anti-CdI2-type Ag2F was studied in r2SCAN, where its cell parameter a equals 2.996 Å and its lattice parameter c equals 5.721 Å. As measured, it has a = 2.99, c = 5.71 Å (CdI2 type (C6)). HfIr3 in Pm-3m, no. 221 was studied in r2SCAN, where its cell parameter a equals 3.942 Å. Experiment gives HfIr3 (Pm-3m) a = 3.933 Å. Within r2SCAN+rVV10, SrHfO3 (perovskite, 8 f.u.) with Y-for-Sr substitution (×2) and Sr vacancy (×1) (lowest in energy of the configurations tested, no applied stress, space group Pm, referred to pseudocubic axes a ≤ b ≤ c) (remark: not checked against measurements) is found to have an a-axis lattice constant of 4.015 Å, a unit cell parameter b of 4.040 Å, a lattice parameter c of 4.050 Å, a volume per formula unit of 65.69 Å3, an average bond angle at the anions bridging octahedra of 152.7 degrees and a maximum deviation of the cell angles from 90° of 0.9 degrees. a rutile TiO2 supercell (8 formula units) containing 2 interstitial Li plus 2 In substituting for Ti (energetically most favorable arrangement found, stress-free (C2), referred to the ideal rutile cell with a ≤ b) was studied in PBEsol (remark: not checked against measurements), where its a-axis lattice constant equals 4.821 Å, its unit cell parameter b equals 4.864 Å, its lattice parameter c equals 2.995 Å, its volume per formula unit equals 35.04 Å3 and its maximum deviation of the cell angles from 90° equals 3.8 degrees. Within r2SCAN+rVV10, Ti-doped rocksalt GaN with Ti on 12.5% of cation sites and charge-compensating cation vacancies on 4.17% (fully relaxed Ga40Ti6N48 supercell, one special quasi-random structure) (remark: not checked against measurements) is found to have an a-axis lattice constant of 4.216 Å. Within LDA, ZB AlN containing 8.33% zinc and 4.17% tantalum (cation basis) (fully relaxed Al42Zn4Ta2N48 supercell, one special quasi-random structure) (remark: not checked against measurements) is found to have an a-axis lattice constant of 4.378 Å. Within PBEsol, anatase (TiO2)_8 containing 1 substitutional Sn at Ti positions ((101) film at -2% biaxial strain, space group Cm, the ideal anatase cell's axes) (remark: not checked against measurements) is found to have an a-axis lattice constant of 3.829 Å, a unit cell parameter b of 3.711 Å, a lattice parameter c of 9.674 Å, a volume per formula unit of 34.34 Å3 and a maximum deviation of the cell angles from 90° of 2.4 degrees. Within r2SCAN+rVV10, calcium- and fluorine-doped TiO2 anatase (1 Ca in place of titanium and 2 F in place of oxygen in 16 formula units) (lowest-energy arrangement identified, zero stress, space group P-4m2, ideal anatase cell setting with a ≤ b) (remark: not checked against measurements) is found to have an a-axis lattice constant of 3.781 Å, a unit cell parameter b of 3.781 Å, a lattice parameter c of 9.867 Å and a volume per formula unit of 35.27 Å3. zinc- and silicon-codoped wurtzite Al0.67Sc0.33N, with 4.17% and 4.17% of cation sites occupied, respectively (fully relaxed Al28Sc16Si2Zn2N48 supercell, one special quasi-random structure) was studied in LDA (remark: not checked against measurements), where its a-axis lattice constant equals 3.239 Å and its lattice constant c equals 4.940 Å. cubic (B1) AlN with 4.17% cation-site Hf and 4.17% anion-site C substitution (fully relaxed Al46Hf2C2N46 supercell, one special quasi-random structure) was studied in r2SCAN (remark: not checked against measurements), where its a-axis lattice constant equals 4.080 Å. wz-AlN with a cation-site In concentration of 33.3% ((0001) film, +2% epitaxial strain, one Al32In16N48 SQS supercell) was studied in LDA (remark: not checked against measurements), where its a-axis lattice constant equals 3.284 Å and its lattice constant c equals 5.126 Å. planar-constrained hexagonal h-AlN with 4.17% of the cations replaced by Mg and 4.17% by Sn (fully relaxed Al44Mg2Sn2N48 supercell, one special quasi-random structure) was studied in r2SCAN+rVV10 (remark: not checked against measurements), where its a-axis lattice constant equals 3.315 Å and its lattice constant c equals 4.186 Å.